Zr6N (No. 162), -0.5% axial strain in the [11-20] direction | DFT (PBEsol) | V/N: 19.9 Å³/atom
Au4V (No. 87), parallel magnetic moments | DFT-LDA | V/N: 15.9 Å³/atom
LaTiNi2Ge2 (P-3m1) | rVV10 | near-Fermi-level density of states (DOS, window half-width ≈ 0.2 eV): 0.656 states/eV per atom
TaW2Ti4Nb2 (C2/m) | MACE-MPA-0 (machine-learned potential) | G_Hill: 40.87 GPa | Hill-averaged Young's modulus: 112.0 GPa | isotropic Poisson ratio (VRH): 0.370 | longitudinal acoustic velocity (polycrystalline average): 4.452 km s⁻¹ | v_t (polycrystal): 2.025 km s⁻¹ | Debye temperature (elastic): 263.6 K
hexagonal La2O2S | r²SCAN+D4 | V/N: 19.6 Å³/atom [experiment: volume = 19.70 Å³/atom (diffraction)]
ordered Ge1.5Sn0.5C3 (No. 160) | revTPSS (remark: doubtful: it includes the strain energy of another functional's geometry) | formation energy per atom: 0.77 eV per atom
AuKS2O8 (No. 2) | HSE06 hybrid DFT | density: 3.945 g/cc | mean NN distance: 1.619 Å | a: 4.331 Å
Ti2MnIr2PdAl2 (P-4m2) | optB88-vdW | near-Fermi-level density of states (DOS, window half-width ≈ 0.2 eV): 0.324 states/eV per atom
AlPdLa2 (No. 123) | HSE06 hybrid DFT | near-Fermi-level density of states (DOS, window half-width ≈ 0.2 eV): 0.607 states/eV per atom | ⟨v_F⟩: 5.749 10⁵ m/s
Cd7HgSeTe7 (R3m) | Stillinger-Weber (force field) | single-crystal elastic constant C44: 18.25 GPa | isotropic Poisson ratio (VRH): 0.301 | longitudinal acoustic velocity (polycrystalline average): 3.391 km s⁻¹ | v_t (polycrystal): 1.809 km s⁻¹ | Debye temperature (elastic): 187.3 K
C18H10Cl2O2S2 (No. 2), P = 1 GPa | r²SCAN+D3(BJ) (remark: doubtful) | electron effective mass: 5.04 m0
BaSrPt2Ge6 (Amm2) | PET-OMAD-S (machine-learned potential) (remark: without LO-TO splitting) | highest Γ-point phonon frequency: 237 cm^-1
Na3Ba3Sb2Bi (No. 189) | GLLB-SC | electron effective mass: 0.25 m0
V7NbB8 (No. 5), +3% isotropic strain within the (001) plane | DFT (PBEsol) | V/N: 9.6 Å³/atom
La2SrS2F4 (No. 139) | SevenNet-0+D3(BJ) (machine-learned potential) | formation energy per atom: -3.49 eV per atom
Ba2CuO2F2 (I4/mmm) | SevenNet-l3i5 (machine-learned potential) (remark: without LO-TO splitting) | highest Γ-point phonon frequency: 469 cm^-1
MgCoGe (No. 129), same cell size and shape as CoGaGe | vdW-DF2 | magnetic moment: 0.09 Bohr magnetons per atom
IrCo3Ti2 (No. 166), applied [11-20]–[0001] shear of +3.38% | DFT-LDA | near-Fermi-level density of states (DOS, window half-width ≈ 0.2 eV): 1.417 states/eV per atom
SnMg3Si2O8 (No. 12), under biaxial strain of +2% in the (100) plane, other dimensions fixed | evGW0@PBEsol | theoretical min. direct gap: 4.376 eV
Sn6Au3Pd (No. 156), -2.4% isotropic strain within the (0001) plane | r²SCAN+rVV10 | theoretical band gap: 0.00 eV
NiCu2Ru5 (No. 166) | DFT (PBEsol) | a: 4.155 Å | lattice constant c: 20.34 Å | density: 11.32 g/cc | mean NN distance: 2.509 Å
GaFeMn6O2 (No. 225) | DFT (PBEsol) | near-Fermi-level density of states (DOS, window half-width ≈ 0.2 eV): 0.884 states/eV per atom | electron spin polarization in an energy window around E_F: -11.08 % | G_Hill: 35.61 GPa | Hill-averaged Young's modulus: 96.15 GPa | single-crystal elastic constant C11: 178.8 GPa | single-crystal elastic constant C12: 71.05 GPa
B2 CuPd (No. 221) | SCAN | theoretical band gap: 0.00 eV [experiment: band gap = 0 eV (metallic, no gap)]
Zn2Ir2NbTiMg2 (No. 115) | DFT (PBEsol) | frequency of the lowest Γ-point optical mode (negative values denote imaginary frequencies): 57.87 cm^-1